Simulation summary

| formula | space group | case | theory | result | lab value |
|---|---|---|---|---|---|
| Fe2Mn5S8 | No. 111 | - | DFT (r2SCAN) | ρ 3.35 g cm⁻³; atomisation energy per atom 4.16 eV atom⁻¹ | - |
| Cs2LiNbS4 | P-1 | - | HSEsol | formation energy per atom -1.4 eV atom⁻¹ | - |
| Co4Cu3NaO12 | No. 204 | double counting: fixed, kelvin: 600 | PBEsol+DMFT at 600 K with a fixed double counting | magnetic-ion contribution to the states at the poorer edge of the DMFT gap (0 if there is no gap or a wide band sets it) 0.0 % | - |
| BeMnW | No. 63 | - | DFT (r2SCAN) | ρ 11.57 g cm⁻³; E_compound − E_competing phases 108 meV/atom; atomisation energy per atom 5.05 eV atom⁻¹; density of states at the Fermi energy 0.59 per eV per atom | - |
| Te2SO7 | Pmn21 | - | r2SCAN+rVV10 | magnetic moment 0.0 μB/atom | - |
| BiLi2K | No. 225 | - | DFT (PBE) | formation energy per atom -0.4 eV atom⁻¹ | - |
| V2OF5 | No. 103 | - | r2SCAN+rVV10 | maximum local magnetic moment 1.50 μB; net magnetization 0.11 T; energy gain of the FM state over the most stable alternative spin configuration -4 meV per magnetic atom | - |
| Rb2TlPdCl5 | P4/nmm | - | DFT (r2SCAN) | formation energy per atom -1.5 eV atom⁻¹ | - |
| CrMn4O8 | No. 8 | - | r2SCAN+U | maximum local magnetic moment 3.98 μB; net magnetization 0.00 T; energy gain of the FM state over the most stable alternative spin configuration -5 meV per magnetic atom | - |
| Pb2LuTaO6 | R3 | - | DFT (r2SCAN) | ρ 10.03 g cm⁻³; E_compound − E_competing phases 19 meV/atom; atomisation energy per atom 6.09 eV atom⁻¹ | - |
| Fe2AlB2 | Cmmm | - | DFT (r2SCAN) | magnetic moment 0.6 μB/atom | saturation moment per atom 0.48 μB (2 K, saturation magnetisation) |
| NOBr | Pnma | - | HSE06+D3 | atomic volume 23 Å³/atom | - |
| Rh2FeSn | I4/mmm | - | DFT (PBE) | formation energy per atom -0.3 eV atom⁻¹ | - |
| Ag3B5O9 | No. 19 | - | DFT (r2SCAN) | ρ 4.96 g cm⁻³; E_compound − E_competing phases -7 meV/atom; atomisation energy per atom 5.79 eV atom⁻¹ | - |
| Pa2SrO6 | No. 15 | - | DFT (r2SCAN) | magnetic moment 0.0 μB/atom | - |
| ThMgNi4 | F-43m | - | DFT (r2SCAN) | magnetic moment 0.0 μB/atom | - |
| Sr3Co(CN)3 | P63/m | - | hybrid DFT (HSE06) | computed smallest direct gap 2.02 eV | - |
| Gd3BO3S3 | No. 2 | - | DFT (r2SCAN) | formation energy per atom -2.8 eV atom⁻¹ | - |
| MnNaO2 | No. 63 | - | r2SCAN+rVV10 | bulk modulus K 63 GPa | - |
| InCdRbSb2 | No. 119 | - | HSEsol | atomic volume 33 Å³/atom | - |
| LaGeBr | No. 164 | - | r2SCAN+rVV10 | formation energy per atom -1.5 eV atom⁻¹ | - |
| PbCsI2Br perovskite | No. 123 | - | r2SCAN+rVV10 | magnetic moment 0.0 μB/atom | - |
| Ru4Cu3O12 | No. 65 | - | DFT (r2SCAN) | formation energy per atom -0.9 eV atom⁻¹ | - |
| PdBaF4 | No. 140 | - | hybrid DFT (HSE06) | computed bandgap energy 3.8 eV | - |